Simulation summary

When MgZn₄S₄Se [Imm2] is calculated with r2SCAN+rVV10, the theoretical band gap is 2.52 eV.
When Y₄AsP₂Te [Cmmm] is calculated with MS0, the density of states within about 0.2 eV of the Fermi level is 0.211 states/eV per atom.
We ran LAK on the Ti-Rh compound TiRh₄ [I4/mmm] and found that its formation energy is -0.30 eV/atom.
When Hg₃NBr₃ [Pm] is calculated with DFT-PBEsol, the formation energy is -0.11 eV/atom.
When α-TiAu is calculated with HISS, the volume is 16.6 Å³/atom. In experiments on TiAu (Pm-3m), the volume is 17.23 Å³/atom (diffraction).
We ran DFT (LDA) on the Mo-Al compound MoAl [P6₃/mmc] and found that its density of states within about 0.2 eV of the Fermi level is 0.653 states/eV per atom and its mean Fermi velocity is 5.784 10⁵ m/s.
When the In-Sn compound InSn [P4/mmm] is calculated with optPBE-vdW (remark: doubtful), the mean Fermi velocity is 9.729 10⁵ m/s.
When Mg₂Ni₄AsP₃ [Amm2] is calculated with MACE-MPA-0 (machine-learned potential), the volume is 14.1 Å³/atom.
We ran DFT-r2SCAN on ScMo5 [P4/mmm] and found that its lattice constant a is 3.163 Å, its lattice constant c is 9.854 Å, its density is 8.839 g/cm³ and its mean distance to the nearest neighbour is 2.728 Å.
When ordered Hf₀.₅Zr₀.₅Mn₂ [F4̄3m] (uniaxial [110] strain of +0.5%) is calculated with PBEsol+DMFT, the largest lasting moment of a d shell in the paramagnet is 0.821 μB, the largest instantaneous moment of a d shell is 2.185 μB and the mass enhancement of the quasiparticles is 1.845.
We ran DFT-r2SCAN on the Ir-Rh-In compound IrRh₃In₄ [Im3̄m] and found that its formation energy is -0.42 eV/atom.
When MgMoN₂ (magnesium molybdenum nitride) [P6₃/mmc] (+1% (0001) biaxial strain) is calculated with DFT-r2SCAN, the theoretical smallest direct gap is 1.708 eV.
When MgCd₂HgTe₄ (magnesium cadmium mercury telluride) [Pm] (under 4 GPa) is calculated with PBE0, the volume is 32.1 Å³/atom.
We ran PET-OMAD-S (machine-learned potential) on the Sc-Li-Cd-Ga compound Sc₆Li₂CdGa₃ [Immm] and found that its bulk modulus is 65 GPa.
We ran DFT-PBEsol on delafossite YCuO2 [R-3m] and found that its volume is 15.1 Å³/atom.
When CdAl₂SeTe₃ [P1] (uniaxial [010] strain of -1.5%) is calculated with DFT-PBEsol, the static dielectric constant is 10.6.
We ran r2SCAN+SOC on Sn2F3Br [Cmcm] and found that its electron effective mass is 0.49 m_e.
We ran DFT-r2SCAN on Zn₃Si (zinc silicide) [Cmmm] and found that its formation energy is 0.22 eV/atom.
We ran WC on VSe (vanadium selenide) [P6₃/mmc] (+2% strain along [0001], no Poisson relaxation) (remark: not the ground state) and found that its density of states within about 0.2 eV of the Fermi level is 1.009 states/eV per atom, its mean Fermi velocity is 2.229 10⁵ m/s, its spin polarisation near the Fermi level is 60.50 % and its largest spin moment on one atom is 2.337 μB.
When KNa₂TlBrCl₃ [Pm] (+3% (001) biaxial strain) is calculated with SevenNet-0 (machine-learned potential) (remark: without LO-TO splitting), the highest zone-center phonon is 147 cm-1.
We ran MACE-MPA-0+D3(BJ) (machine-learned potential) on La₂YScO₆ (lanthanum yttrium scandium oxide) [P6̄m2] and found that its elastic Debye temperature is 348.2 K.
We ran DFT-PBEsol on Na3LuO3 [Pm-3m] (remark: without LO-TO splitting) and found that its highest zone-center phonon is 406 cm-1.
When K₂HgSiSe₄ [I4̄2m] is calculated with DFT-HSE06, the lowest optical phonon at the zone centre (negative if imaginary) is 38.00 cm⁻¹.
We ran HSE06+BSE on Mg₄InGaP₂N₈ [Pm] and found that its refractive index at 589 nm with excitons is 2.243.